Calculated properties

AlAs2Ga2P (C2, #5), neutral As monovacancy (site 3 of 4), 48-atom supercell by PBEsol+D3 (remark: doubtful: the moment doesn't fit the electron count, so bands are partly filled on this k-mesh) -> calculated maximum gap around the Fermi energy 0.656 eV, calculated E_LUMO − E_HOMO 0.000 eV
Ru2PtNiAl4 (R-3m), (11-20) surface, 10.5 Å film by HSE03 (remark: doubtful: it includes the strain energy of another functional's geometry) -> surface energy per unit area 1.97 J m⁻²
lithium zirconium oxide Li2ZrO3 (Cmmm, #65), (100) surface plane, 10.5 Å thick film by r²SCAN -> calculated minimum vertical band gap 3.094 eV [experiment: bulk Li2ZrO3 (C2/c): smallest direct gap 5.5 eV (powder, UV-vis diffuse reflectance)]
intermetallic PtNi2Sn4 (R-3m, #166), neutral antisite Pt on the Sn sublattice (10-fold site), 28-atom supercell by r2SCAN+SOC -> D(E) averaged from about 0.4 eV below to about 0.4 eV above EF 0.414 states/eV per atom